Calculated properties

formula & symmetry & case & functional & remark & result & measured \\
\hline
Mg2CdZnO4 & P4/mmm, no. 123 & -1.5% biaxial strain in the (001) plane & revTPSS & - & theoretical E_g (direct) 2.347 eV & - \\
Pb2ZrHfO6 & Pmm2, no. 25 & - & LDA & - & theoretical E_g (direct) 2.389 eV & - \\
CTi2O6 & C222, no. 21 & - & PBE0 & - & theoretical E_g (direct) 5.482 eV & - \\
Ga6AlP2As5 & Cm & +1% uniaxial strain along [100], other dimensions held & HSE06@PBE & doubtful: the k-mesh, or the interpolation on it, may be too coarse & theoretical E_g (direct) 1.381 eV & - \\
lead monoselenide & Cmcm, no. 63 & - & GW (G0W0 from PBE) & - & theoretical E_g (direct) 1.099 eV & PbSe (rocksalt, Fm-3m): smallest direct gap = 0.29 eV (300 K) \\
In3P2As & P3m1, no. 156 & - & HSE & - & theoretical E_g (direct) 0.970 eV & - \\
CaSrZr2O6 & Cmmm & - & MS2 & - & theoretical E_g (direct) 3.703 eV & - \\
SrPb2TeO6 & Fm-3m, no. 225 & - & WC & - & theoretical E_g (direct) 2.059 eV & - \\
GeSiO4 & Pnc2, no. 30 & - & HSE06@PBE & - & theoretical E_g (direct) 5.316 eV & - \\
strontium dibromide & Fm-3m, no. 225 & on the lattice of SrCl2 & GGA-PBE & - & theoretical E_g (direct) 4.312 eV & - \\
PbSnHf2O6 & P4/mmm, no. 123 & at 3 GPa & mBJ & - & theoretical E_g (direct) 2.970 eV & - \\
orthorhombic caesium lead bromide & - & +2% uniaxial strain along [100], other dimensions held & r²SCAN & - & theoretical E_g (direct) 3.411 eV & - \\
rutile nickelous fluoride & P4_2/mnm, no. 136 & - & HSE & - & theoretical E_g (direct) 5.949 eV; largest local magnetic moment (spin contribution) 1.792 μB & band gap = 9.0 eV, ordered moment = 2 μB (rutile, for Ni) \\
2H-SiC & P63mc & - & GFN1-xTB (tight binding) & - & theoretical E_g (direct) 4.218 eV & SiC (3C, F-43m): smallest direct gap = 6.0 eV (298 K) \\
cubic SrF2 & Fm-3m & - & GW (G0W0 from PBE) & - & theoretical E_g (direct) 10.10 eV & - \\
TaVO5 & I4mm, no. 107 & at 2 GPa & TPSS & - & theoretical E_g (direct) 0.247 eV & - \\
In5P3As2 & R3m, no. 160 & +1.5% uniaxial strain along [0001] & r²SCAN & - & theoretical E_g (direct) 0.450 eV & In5P3As2 (alloy, F-43m): band gap = 0.93 eV (film, 4 K, photoluminescence) \\
YAlO3 & P3m1 & - & GGA-PBEsol & - & theoretical E_g (direct) 2.951 eV & - \\
Cu2O & Pn-3m & - & HSE & - & theoretical E_g (direct) 2.221 eV & band gap = 2.0 eV (cuprite) \\
SnGe3SeTe3 & Cm, no. 8 & +2% biaxial strain in the (001) plane & AM05 & - & theoretical E_g (direct) 0.596 eV & - \\
WMo3Se8 & P-6m2, no. 187 & -0.5% uniaxial strain along [1-100] & LDA & - & theoretical E_g (direct) 1.390 eV & - \\
lead(II) titanate & Amm2, no. 38 & - & HSE & - & theoretical E_g (direct) 3.721 eV & - \\
Cs4AlNbBr12 & R-3m, no. 166 & - & optB88-vdW & doubtful: the gap is so narrow that the bands may be crossed or inverted & theoretical E_g (direct) 0.114 eV & - \\
Ge3Si & Pmn2_1, no. 31 & -0.75% uniaxial strain along [001] & GW (G0W0 from PBE) & - & theoretical E_g (direct) 0.628 eV & - \\
2H-plumbous iodide & - & -3.6% biaxial strain in the (0001) plane, other dimensions held & GW (G0W0 from PBE) & - & theoretical E_g (direct) 2.869 eV & unstrained PbI2 (P-3m1): band gap = 2.3 eV \\
ditantalum pentoxide & Cmmm, no. 65 & - & GGA-PBEsol & - & theoretical E_g (direct) 2.731 eV & Ta2O5 (Amm2): band gap = 4.0 eV (powder, diffuse reflectance) \\
Sn5GeSi4 & Imm2 & -2% biaxial strain in the (001) plane & HSE06@PBE & - & theoretical E_g (direct) 1.381 eV & - \\
PbSnI4 & - & sheet & GGA-PBEsol & - & theoretical E_g (direct) 2.452 eV & - \\
BaGa2ZrO6 & R32, no. 155 & - & GGA-PBEsol & - & theoretical E_g (direct) 2.642 eV & - \\
Sc3GaN4 & P4/mmm, no. 123 & - & HSE & - & theoretical E_g (direct) 1.230 eV & - \\
Ta2VNbO10 & Amm2, no. 38 & at 15 GPa & PBE0 & - & theoretical E_g (direct) 4.132 eV & - \\
InGaAl2N4 & I-42m, no. 121 & +2.25% shear strain between [100] and [001] & HSE06@PBE & - & theoretical E_g (direct) 2.911 eV & - \\